Simulation summary

Task: estimate the PBEsol+D3(BJ) result for ordered Sn0.5Si0.5O2(100) [P-421m] (6.8 Å slab).
Answer: ionization energy 7.6 eV

Task: estimate the r2SCAN meta-GGA result for KLaO6Ti2(100) [I-42m] (10.9 Å slab).
Answer: ionization energy 6.4 eV

Q: What does DFT (PBEsol) give for the (010) surface of Sr2ZnWO6 [P21/c] (8.5 Å film)?
A: The ionization energy is 5.4 eV.

Q: What does PW91 give for a (11-20) slab of MgTe (magnesium telluride) (thickness ~9 Å, Se replacing the outermost Te atoms)?
A: The ionization energy is 6.0 eV.

Q: What does rVV10 give for an atomically thin sheet of ordered Sn0.25Ge0.75S0.5Se0.5 [Pm] (number of layers: 1) (remark: doubtful)?
A: The ionization energy is 4.9 eV.

Q: What does HSE06@PBE give for hexagonal cadmium selenide(10-10) (11.2 Å slab)?
A: The ionization energy is 6.2 eV.
Experimentally, CdSe (P63mc) has an ionisation energy of 6.62 eV (photoemission).

Q: What does DFT (PBE) give for Cd2HgS2Se(11-20) [P3m1] (4.3 Å slab)?
A: The ionization energy is 5.8 eV.

Task: estimate the DFT (PBE) result for the (100) surface of ZrO2 [P42/nmc] (5.4 Å film).
Answer: ionization energy 4.7 eV

Task: estimate the PW91 result for rutile tin dioxide(100) (11.9 Å slab).
Answer: ionization energy 8.1 eV
Experimentally, SnO2 (P42/mnm) has an ionisation energy of 8.6 eV.

Q: What does HSE06 hybrid DFT give for a (11-20) film of InGaNAs (about 7 Å thick (on the ordered crystal's own axes), with Sb for the outermost As)?
A: The ionization energy is 4.8 eV.

Q: What does DFT (PBEsol) give for the (001) surface of NiWO4 (nickel tungstate) [P2/c] (9.8 Å slab) (remark: not the ground state)?
A: The ionization energy is 6.3 eV.

Task: estimate the r2SCAN+D3(BJ) result for an atomically thin sheet of 1T-tin diselenide [P-3m1] (2L).
Answer: ionization energy 6.3 eV

Q: What does DFT-LDA give for a (11-20) film of InBP2 (about 7 Å thick (on the ordered crystal's own axes), with N for the outermost P)?
A: The ionization energy is 4.9 eV.

Q: What does DFT-LDA give for the (100) surface of Pb2SnSe3 [I4/mmm] (8.6 Å film)?
A: The ionization energy is 4.8 eV.

Task: estimate the DFT (PBEsol) result for the (100) surface of cubic GeTe [Fm-3m] (6.0 Å film).
Answer: ionization energy 4.0 eV

Task: estimate the r2SCAN+rVV10 result for the (11-20) surface of SnCSi6 [R3m] (3.7 Å film).
Answer: ionization energy 4.8 eV

Task: estimate the DFT (PBEsol) result for beta-As2BaZn2(101) (3.9 Å slab).
Answer: ionization energy 4.0 eV

Task: estimate the DFT (PBEsol) result for GeTe4Zr(110) [Cmc21] (11.5 Å slab).
Answer: ionization energy 4.8 eV

Task: estimate the DFT (PBEsol) result for the (010) surface of Nb2O5 (niobium pentoxide) [Pmmn] (12.9 Å slab).
Answer: ionization energy 5.8 eV
In the lab, Nb2O5 (phase not stated) shows an ionisation energy of 7.79 eV.

Task: estimate the DFT-LDA result for AsIMg2(11-20) [P3m1] (4.1 Å slab).
Answer: ionization energy 5.3 eV

Q: What does DFT (PBEsol) give for ordered In0.4Al0.6P0.8As0.2(100) [Imm2] (8.0 Å slab)?
A: The ionization energy is 5.5 eV.

Task: estimate the DFT-LDA result for an atomically thin sheet of ordered GaTe0.25Se0.75 [Cm] (number of layers: 1) (remark: doubtful).
Answer: ionization energy 5.8 eV

Task: estimate the DFT (PBEsol) result for the (11-20) surface of CuPt-ordered In2AsSb [R3m] (6.7 Å film).
Answer: ionization energy 4.8 eV

Q: What does vdW-DF-C09 give for brannerite-type cadmium metavanadate(010) [C2/m] (5.3 Å slab)?
A: The ionization energy is 7.0 eV.